DFT results

Compound	Symmetry	System	Functional	Remark	Result	measured
FrIBr	I4/mmm	-	r2SCAN	-	formation energy from the elements -1.33 eV atom⁻¹	-
GaZnLuO4	R3m	-	HSE06	-	net magnetization 0.00 Bohr magnetons per atom	-
TaAgTl2S4	C2	-	r2SCAN+rVV10	-	net magnetization 0.00 Bohr magnetons per atom	-
B19 PtTi	-	-	r2SCAN	-	volumetric mass density 13.04 g/cc; formation energy with respect to competing phases 7 meV atom⁻¹; density of states at the Fermi energy 0.75 per eV per atom	-
VRuF8	P2/c	-	r2SCAN+U	-	volumetric mass density 3.98 g/cc; formation energy with respect to competing phases 37 meV atom⁻¹	-
LiFeSe2	Pna21	-	HSE06	-	cell volume per atom 23.5 Å^3/atom	-
vaterite LuBO3	C2/c	start: r²SCAN	G0W0 from r2SCAN	-	minimum direct gap from r²SCAN-based G₀W₀ 8.34 eV; difference between the direct and fundamental band gaps (G0W0 from r2SCAN) 0.10 eV	-
BiOBr	Pnma	-	PBE	-	cell volume per atom 23.3 Å^3/atom	BiOBr (P4/nmm): volume = 20.64 Å³/atom (diffraction)
CuPb2Li2B4O10	C2/c	-	HSE06	-	calculated band gap Eg 4.20 eV	-
Cu2ZnO4	Fd-3m	double counting: following, kelvin: 600	PBEsol+DMFT at 600 K, paramagnetic	-	gap in the paramagnetic DMFT spectral function 2.3 eV; max. long-lived local moment mz (DMFT, PM phase) 1.6 Bohr magnetons; largest instantaneous local magnetic moment along one axis from DMFT 1.69 Bohr magnetons	-
NiAg2Br6	R-3	-	r2SCAN+rVV10	-	volumetric mass density 5.45 g/cc; formation energy with respect to competing phases 43 meV atom⁻¹; E_coh per atom 2.63 eV atom⁻¹; density of states at the Fermi energy 0.68 per eV per atom	-
Hg3AsSe4I	P6_3mc	-	HSE06+D3	-	calculated band gap Eg 1.95 eV	band gap = 2.13 eV (optical absorption)
arsenic triiodide (AsI3)	P2_1/c	-	r2SCAN+D4	-	cell volume per atom 39.8 Å^3/atom	AsI3 (R-3): volume = 40.19 Å³/atom (diffraction)
Co5O8	F-43m	-	PBE	-	largest atom-resolved magnetic moment 2.39 Bohr magnetons; Js 0.45 T; modulus of the electron spin polarization P(EF) 99 %; energy of the lowest non-ferromagnetic order relative to the ferromagnetic state 75 meV per magnetic atom	-
ordered Cs0.5Rb0.5I	R-3m	-	HSE06	-	calculated Eg^dir 4.84 eV	-
Ga3V13	Fm-3	-	PBE	-	cell volume per atom 13.6 Å^3/atom	-
BeSiF6	R-3	-	G0W0 from r2SCAN	-	minimum direct gap from r²SCAN-based G₀W₀ 14.26 eV; difference between the direct and fundamental band gaps (G0W0 from r2SCAN) 0.00 eV	-
FeNdGe3	I4mm	-	r2SCAN	4f moments left out	largest atom-resolved magnetic moment 1.46 Bohr magnetons; Js 0.12 T; modulus of the electron spin polarization P(EF) 0.0 %; energy of the lowest non-ferromagnetic order relative to the ferromagnetic state 23 meV per magnetic atom	-
CdYRbO3	Cmcm	-	r2SCAN+rVV10	-	cell volume per atom 18.8 Å^3/atom	-
LiMo3Se3	P63/m	-	r2SCAN	-	formation energy from the elements -0.70 eV atom⁻¹	-
Rh2CeSi	Cmcm	-	r2SCAN	-	formation energy from the elements -1.06 eV atom⁻¹	-
Ag5O(SO4)2	Imm2	-	r2SCAN	-	cell volume per atom 14.1 Å^3/atom	-
Sc3CBi	Pm-3m	-	PBE	-	calculated band gap Eg 0.00 eV	-
NiNa2Ge	Cmcm	-	r2SCAN	-	largest atom-resolved magnetic moment 0.55 Bohr magnetons; Js 0.00 T; modulus of the electron spin polarization P(EF) 0.0 %; energy of the lowest non-ferromagnetic order relative to the ferromagnetic state -21 meV per magnetic atom	-